Calculated properties

MnNi5 (P-62m, No. 189), (0001)-plane biaxial strain: -0.75% by HSE06 hybrid DFT (remark: doubtful) → mean atomic volume 11.5 Å³/atom
ordered SrCaSi0.5Ge0.5 (Imma, No. 74) by CHGNet 0.3.0+D3(BJ) (machine-learned potential) (remark: doubtful: it relaxed to a cell whose proportions differ from the given one's by over 8%) → mean atomic volume 30.3 Å³/atom
IrB2 (Pmmn, No. 59) by DFT (PBEsol) → mean atomic volume 9.4 Å³/atom
Sc2Ti2BiSb (I4mm, No. 107) by DFT (PBEsol) → mean atomic volume 20.8 Å³/atom
TaMo2 (Fd-3m) by optB88-vdW → mean atomic volume 17.1 Å³/atom
Mn2CoPdNi2 (P4/mmm), at 4 GPa by HSE06 hybrid DFT (remark: doubtful: the cell isn't fully relaxed) → mean atomic volume 13.1 Å³/atom
Sr3Ca3HfO8 (C2/m, No. 12), -2% uniaxial strain parallel to [001] by CHGNet 0.3.0 (machine-learned potential) → mean atomic volume 16.2 Å³/atom
ordered YGa2Sc0.5Al0.5N4 (Amm2, No. 38), -2% uniaxial strain parallel to [001] by r2SCAN meta-GGA → mean atomic volume 13.1 Å³/atom
Sc3Se2S (Immm) by r2SCAN meta-GGA → mean atomic volume 19.6 Å³/atom
Sr2CdGeN (P21/m) by PET-MAD-S 1.6 (machine-learned potential) → mean atomic volume 25.0 Å³/atom
FeAlSi2 (Cmcm, No. 63), +4.5% uniaxial strain parallel to [001] by r2SCAN meta-GGA → mean atomic volume 13.1 Å³/atom
TaNb3As2P2 (Cm), +1.5% biaxial strain in the (001) plane by DFT (PBEsol) → mean atomic volume 16.6 Å³/atom
HfInTe2 (R-3m, No. 166) by DFT (PBEsol) → mean atomic volume 31.1 Å³/atom
rock-salt InAs (Fm-3m) by DFT (PBEsol) → mean atomic volume 22.6 Å³/atom; vs measured: InAs (F-43m): volume = 27.79 Å³/atom (diffraction)
Au3Mg4 (I4/mmm, No. 139), (110)-plane biaxial strain: +3.6% by r2SCAN meta-GGA → mean atomic volume 19.5 Å³/atom
YC2 (C2/m, No. 12) by PET-OMat-S (machine-learned potential) → mean atomic volume 13.3 Å³/atom; vs measured: YC2 (I4/mmm): volume = 13.95 Å³/atom (diffraction)
Hf2Al2C3 (C2/m, No. 12) by DFT (PBEsol) → mean atomic volume 12.5 Å³/atom
BaMgAg2Al (I-4m2, No. 119) by MACE-MPA-0 (machine-learned potential) → mean atomic volume 25.5 Å³/atom
Nb3VAu2 (Pm) by r2SCAN+rVV10 → mean atomic volume 16.7 Å³/atom
BaPb2Te3 (P-3m1), +1% biaxial strain in the (0001) plane by MACE-MPA-0 (machine-learned potential) → mean atomic volume 38.7 Å³/atom
EuPd5 (P6/mmm, No. 191) by DFT (PBEsol) → mean atomic volume 17.7 Å³/atom
Ga2In2Te5Se (P1) by DFT (PBEsol) → mean atomic volume 31.6 Å³/atom
ordered Ag2Sn0.5Si0.5S3 (Cm, No. 8) by PET-MAD-S 1.6 (machine-learned potential) → mean atomic volume 22.8 Å³/atom
Cu2MoBr6 (R-3, No. 148) by r2SCAN+rVV10 → mean atomic volume 25.5 Å³/atom
FePt5 (C2/m, No. 12), (100)-plane biaxial strain: +2% by DFT (PBEsol) → mean atomic volume 14.8 Å³/atom
ScHfTi2N4 (P2/m) by PET-OMat-S (machine-learned potential) → mean atomic volume 10.6 Å³/atom
ZrMo2O8 (P-3m1, No. 164), external pressure of 4.5 GPa by rev-vdW-DF2 → mean atomic volume 12.9 Å³/atom; vs measured: ZrMo2O8 (C2/c) at ambient pressure: volume = 13.00 Å³/atom (diffraction)
RuI3 (P-31m, No. 162) by DFT-LDA (remark: doubtful) → mean atomic volume 29.9 Å³/atom
AlB2-type WB2 (P6/mmm) by r2SCAN meta-GGA → mean atomic volume 8.7 Å³/atom; vs measured: volume = 8.03 Å³/atom (diffraction)
PbHgSe2 (P3m1, No. 156) by revTPSS → mean atomic volume 29.9 Å³/atom
Ca5PdCd4 (P4/mmm, No. 123) by DFT-LDA → mean atomic volume 24.1 Å³/atom
LiCu2TaSeS3 (Imm2, No. 44) by MACE-MPA-0 (machine-learned potential) → mean atomic volume 24.3 Å³/atom